First-principles data

Task: estimate the DFT-PBE result for Sr3TeO6 (R-3).
Answer: cell volume per atom 16.7 Å³/atom
As measured, Sr3TeO6 (P-1) has a volume of 14.36 Å³/atom (296 K, diffraction).

Q: What does DFT-r2SCAN give for wurtzite-stannite Cu2S4SiZn?
A: The mass per unit volume is 4.04 g/cm3, the formation energy ΔE_cp relative to the most competing phases is -15 meV/atom and the cohesion energy is 3.90 eV per atom.
In the lab, it shows a density of 3.94 g/cm³ (orthorhombic wurtz-stannite, observed).

Q: What does DFT-r2SCAN give for CuFe3O6 (Cm, No. 8)?
A: The net magnetization is 0.30 μB per atom.

Task: estimate the r2SCAN+rVV10 result for ordered MoTe1.4Se0.6 (Cm, No. 8).
Answer: mass per unit volume 7.31 g/cm3, formation energy ΔE_cp relative to the most competing phases 14 meV/atom and cohesion energy 4.14 eV per atom

Task: estimate the DFT-r2SCAN result for GdTl8Ge (Cmcm) (remark: the magnetic order is undecided).
Answer: net magnetization 0.73 μB per atom

Q: What does DFT-PBE give for K3NaSe (Pm-3m, No. 221)?
A: The mass per unit volume is 1.38 g/cm3, the cohesion energy is 1.84 eV per atom and the total DOS at the Fermi energy is 0.07 per eV per atom.

Q: What does DFT-PBE give for B6HoV2 (P6/mmm, No. 191)?
A: The formation enthalpy is -0.71 eV per atom.

Task: estimate the r2SCAN+U+rVV10 result for Co2LiO4 (P2/m, No. 10).
Answer: maximum atomic magnetic moment μ_max 1.01 μB, magnetic polarization J 0.00 T and energy gain of the FM state over the most stable alternative spin configuration -19 meV per magnetic atom

Task: estimate the DFT-PBE result for C14 Laves phase TaV2.
Answer: mass per unit volume 10.36 g/cm3, cohesion energy 6.42 eV per atom and total DOS at the Fermi energy 0.89 per eV per atom

Q: What does DFT-r2SCAN give for S2TiV (P6_3/mmc, No. 194)?
A: The formation enthalpy is -1.43 eV per atom.

Task: estimate the DFT-PBE result for BeCdP4Si2 (I-4, No. 82).
Answer: net magnetization 0.00 μB per atom

Task: estimate the DFT-r2SCAN result for Ga2Se4Si (I222, No. 23).
Answer: formation enthalpy -0.50 eV per atom